First-principles data

- Ba2TiPbO6 (space group Fm-3m): MACE-MPA-0 (machine-learned potential) VRH shear modulus G 72.59 GPa, isotropic Young's modulus in the Voigt–Reuss–Hill (VRH) scheme 183.8 GPa, elastic stiffness coefficient c11 226.8 GPa, elastic stiffness coefficient c12 83.01 GPa, elastic stiffness coefficient c44 73.05 GPa
- GaAs (gallium arsenide): revPBE+D3(BJ) VRH shear modulus G 42.73 GPa, isotropic Young's modulus in the Voigt–Reuss–Hill (VRH) scheme 106.7 GPa, elastic stiffness coefficient c11 109.1 GPa, elastic stiffness coefficient c12 51.31 GPa, elastic stiffness coefficient c44 55.57 GPa; vs observed: shear modulus = 46.6 GPa, Young's modulus = 117 GPa, C11 = 118.77 GPa (zincblende, single crystal, 298 K, adiabatic), C12 = 53.7 GPa (at room temperature, on a single crystal), C44 = 59.4 GPa (at room temperature, on a single crystal)
- Nb2AsP (space group Cm, no. 8): PET-OMat-S (machine-learned potential) VRH shear modulus G 96.32 GPa, isotropic Young's modulus in the Voigt–Reuss–Hill (VRH) scheme 243.6 GPa, Poisson's ratio ν_H in the Hill approximation 0.265, longitudinal wave velocity of the polycrystalline aggregate 6.502 km/s, transverse acoustic velocity v_T in polycrystalline form 3.678 km/s, Θ_D (elastic) 473.5 K
- HfCeN2 (space group P4/mmm, no. 123): PET-OMat-S (machine-learned potential) VRH shear modulus G 102.0 GPa, isotropic Young's modulus in the Voigt–Reuss–Hill (VRH) scheme 260.6 GPa, elastic stiffness coefficient c11 298.6 GPa, elastic stiffness coefficient c12 171.2 GPa, elastic stiffness coefficient c13 108.2 GPa, elastic stiffness coefficient c33 388.0 GPa